crystal & space group & theory & Debye temperature from elastic constants [K] & experiment \\
\hline
monoclinic C1 Ge3 O8 & #5 & DFT (r2SCAN) & 326.1 & - \\
K2GaYO4 & P2/m & DFT-PBEsol & 457.7 & - \\
orthorhombic Co3 Fe6 Ni1 & #38 & PET-OMat-S (machine-learned potential) & 422.2 & - \\
orthorhombic Hf2 N2 Se1 & #71 & PET-OMat-S (machine-learned potential) & 305.1 & - \\
tetragonal Ta2 V1 & #139 & DFT (r2SCAN) & 260.3 & - \\
monoclinic Se8 Sn2 W1 Zr1 & #12 & PET-MAD-S 1.6 (machine-learned potential) & 204.1 & - \\
orthorhombic B1 C1 Zr2 & #51 & DFT-PBEsol & 601.6 & - \\
triclinic B1 O3 Sr1 & #1 & DFT-PBEsol & 381.5 & - \\
orthorhombic Hf3 In1 Mn2 & #65 & optPBE-vdW & 277.3 & - \\
trigonal K3 Nb2 O8 Y1 & #164 & DFT-PBEsol & 317.2 & - \\
trigonal Be1 Cd2 Te6 Zn3 & #156 & DFT-PBEsol & 204.4 & - \\
monoclinic Au1 Rb1 S2 Se1 & #15 & DFT-PBEsol & 133.2 & - \\
monoclinic I2 S2 Sn3 & #12 & PET-MAD-S 1.6 (machine-learned potential) & 154.3 & - \\
orthorhombic Al2 B2 Ga1 N5 & #44 & PET-OMAD-S (machine-learned potential) & 980.8 & - \\
trigonal Al1 Ga2 In3 N6 & #156 & DFT-PBEsol & 473.3 & - \\
Ca2Bi3 & Immm & DFT-PBEsol & 142.4 & - \\
rhombohedral Al3 Zr1 & #166 & DFT (r2SCAN) & 552.2 & Al3 Zr1 (I4/mmm): Debye temperature = 577 K (single crystal, 295 K, from elastic constants, ultrasonic velocities) \\
tetragonal As2 Ga3 Li1 Te2 & #115 & DFT-PBEsol & 221.3 & - \\
tetragonal Al2 C2 La5 Y1 & #139 & PET-OMat-S (machine-learned potential) & 295.7 & - \\
tetragonal Ag2 O5 Sc2 Se2 Sr3 & #139 & DFT-PBEsol & 370.5 & - \\
triclinic Ba1 Cu2 S3 Se1 Sn1 & #1 & PET-MAD-S 1.6 (machine-learned potential) & 224.6 & - \\
tetragonal Cs1 In2 Nb1 Te4 & #121 & DFT-PBEsol & 103.4 & - \\
tetragonal Ag1 Li5 O8 Sb2 & #81 & MACE-MPA-0 (machine-learned potential) & 289.2 & - \\
tetragonal ordered CsNa$_{0.5}$Li$_{0.5}$Se & #115 & DFT-PBEsol & 168.9 & - \\